Simulation summary

formula; symmetry; case; theory; remark; result; experimental value
PbSrTi2O6; P4mm; -3% uniaxial strain along [110]; DFT (PBE); -; "unit-cell parameter a 3.828 Å; c lattice constant 9.084 Å; ρ_calc 6.068 g/cc; ⟨d_NN⟩ 2.003 Å; shortest Ti nearest-neighbour distance 1.766 Å; distance from Ti to its farthest first-shell neighbor 1.968 Å"; -
KRu4O8; I4/m; +0.5% uniaxial strain along [001]; DFT (PBE); -; "unit-cell parameter a 9.923 Å; c lattice constant 3.181 Å; ρ_calc 6.059 g/cc; ⟨d_NN⟩ 2.041 Å; shortest Ru nearest-neighbour distance 1.934 Å; distance from Ru to its farthest first-shell neighbor 2.062 Å"; unstrained KRu4O8 (I4/m): a = 9.866, c = 3.131 Å (diffraction)
Cr2HfTiN4; P2/m; -; DFT (PBE); -; "unit-cell parameter a 5.066 Å; b-axis lattice constant 3.086 Å; c lattice constant 5.325 Å; ρ_calc 8.232 g/cc; ⟨d_NN⟩ 2.112 Å; lattice angle β of the conventional cell 110.6 °"; -
Pb2RuNbO6; P4/mmm; external pressure of 1.5 GPa; DFT (PBEsol); -; "unit-cell parameter a 5.606 Å; c lattice constant 3.982 Å; ρ_calc 9.346 g/cc; ⟨d_NN⟩ 2.140 Å; mean distance d_avg of the 12 nearest atoms from the Pb site 2.807 Å"; -
Al4SnO8; C2/m; -1.5% (001) biaxial strain; DFT (PBEsol); -; "unit-cell parameter a 11.49 Å; b-axis lattice constant 2.963 Å; c lattice constant 9.430 Å; ρ_calc 4.353 g/cc; ⟨d_NN⟩ 1.818 Å; shortest Al nearest-neighbour distance 1.749 Å"; -
CoAl3; P4/mmm; +2.4% (001) biaxial strain; r2SCAN meta-GGA; -; "unit-cell parameter a 2.794 Å; c lattice constant 7.196 Å; ρ_calc 4.136 g/cc; ⟨d_NN⟩ 2.547 Å; shortest Al nearest-neighbour distance 2.465 Å; distance from Al to its farthest first-shell neighbor 2.948 Å"; -
AuBiH4; Cmmm; external pressure of 1.5 GPa; PBE+D3(BJ); doubtful; "unit-cell parameter a 6.427 Å; b-axis lattice constant 6.991 Å; c lattice constant 3.236 Å; ρ_calc 9.365 g/cc; ⟨d_NN⟩ 1.876 Å; volumetric change -4.182 %"; -
Na3BN2; P21/c; +1.6% biaxial strain in the (100) plane; r2SCAN meta-GGA; -; "unit-cell parameter a 5.620 Å; b-axis lattice constant 8.011 Å; c lattice constant 7.937 Å; ρ_calc 2.160 g/cc; ⟨d_NN⟩ 1.895 Å; shortest N nearest-neighbour distance 1.349 Å"; "Na3BN2 (P21/c): a = 5.724, b = 7.944, c = 7.893 Å (X-ray powder diffraction, on the paper's own axes); unstrained Na3BN2 (monoclinic, P21/c): density 2.15 g/cm³ (X-ray density from lattice parameters)"
CaEuZn3Ge6; Cmcm; -; PBE+U; -; "unit-cell parameter a 5.961 Å; b-axis lattice constant 25.32 Å; c lattice constant 5.979 Å"; -
delta-WN; P-6m2; -; DFT (PBEsol); -; "unit-cell parameter a 2.843 Å; c lattice constant 2.886 Å; ρ_calc 16.27 g/cc; ⟨d_NN⟩ 2.185 Å; shortest W nearest-neighbour distance 2.185 Å; distance from W to its farthest first-shell neighbor 2.185 Å"; a = 2.89, c = 2.83 Å (diffraction), density 15940 kg/m³ (hexagonal)
TaNbN2; Pmm2; Pmm2 site ordering, fraction of unlike pairs = 17%; DFT (PBE); -; "unit-cell parameter a 2.891 Å; b-axis lattice constant 2.957 Å; c lattice constant 15.36 Å; ρ_calc 11.46 g/cc; ⟨d_NN⟩ 2.232 Å"; -
Lu4Mn3O12; I4/mmm; -; PBE+U; -; "unit-cell parameter a 3.691 Å; c lattice constant 32.00 Å"; -